Computed values

At the HSE06 level, ScSbS in #129 (+4.5% [001] uniaxial strain) shows a calculated band gap of 0.00 eV.

According to r2SCAN, Nb3Al4 in #71 has a calculated band gap of 0.00 eV.

At the LDA level, SeBr3 in Cm (at 1 GPa) shows a calculated band gap of 1.43 eV.

According to HSE06, In6S2OSe6 in #44 has a calculated band gap of 2.06 eV.

At the PBEsol0 level, Al4AsSb3 in #160 shows a calculated band gap of 1.64 eV.

At the r2SCANh level, MgPbP2 in #122 (under uniaxial strain of +2.4% in the [001] direction, other dimensions fixed) shows a calculated band gap of 1.11 eV.

According to HSE06, Ga3Sb2 in #166 has a calculated band gap of 0.00 eV.

According to PBE0, Ga2AlN3 in #156 (ε_biax = +2% in the (0001) plane) has a calculated band gap of 4.32 eV. Measurements on Ga2AlN3 (alloy, P63mc) find a band gap of 4.09 eV (film, photoluminescence peak).

According to HLE17, MoSe2 in P42/mnm has a calculated band gap of 0.00 eV. Measurements on MoSe2 (2H, P63/mmc) find a band gap of 1.1 eV (bulk, indirect).

According to PBEsol+D3(BJ), CH6BF4N3 in #160 (at a pressure of 6 GPa) has a calculated band gap of 5.55 eV. Experiment gives CH6BF4N3 (R3m) at ambient pressure an optical gap of 6.42 eV (UV transmission cut-off edge).

At the PBEsol level, NbMoNi2Co4 in #65 (at the lattice parameters of NbMoIr2Co4) shows a calculated band gap of 0.00 eV.

According to r2SCAN, Rh3AgCu4 in #8 has a calculated band gap of 0.00 eV.

According to WC, Pb2ZnWO6 in #87 (at a pressure of 12 GPa) has a calculated band gap of 2.25 eV.

According to r2SCAN-L, TaSn2 in Fddd has a calculated band gap of 0.00 eV.

According to HSE06+D3, F in #166 (remark: doubtful: two programs disagree under rVV10) has a calculated band gap of 6.10 eV.

According to HSEsol, Ag3P11 in #8 (at a pressure of 3 GPa) has a calculated band gap of 1.36 eV.

According to LDA, CdTeMoO6 in #113 (+3% [110] uniaxial strain) has a calculated band gap of 2.99 eV. As measured, unstrained CdTeMoO6 (tetragonal, P-421m) has a band gap of 3.59 eV.

At the HSE06 level, Ta7Pd6 in #166 shows a calculated band gap of 0.00 eV.

According to PBEsol, Ag4In3Sn3 in #13 has a calculated band gap of 0.00 eV.

According to PBEsol, MgLa2SiO6 in #148 has a calculated band gap of 4.02 eV.

At the r2SCAN level, rock-salt GaTe in Fm-3m (-0.75% uniaxial strain along [001]) shows a calculated band gap of 0.00 eV. Measurements on unstrained GaTe (layered, C2/m) find a band gap of 1.8 eV (0 K).

At the r2SCAN level, K2BaIrO4 in I-4m2 (-1% biaxial strain in the (001) plane) shows a calculated band gap of 0.97 eV.

At the HSE06 level, Zn2SnSiAs4 in #121 shows a calculated band gap of 0.77 eV.

According to HSE06, Pb4Sn4Se2Te3S3 in #6 has a calculated band gap of 0.28 eV.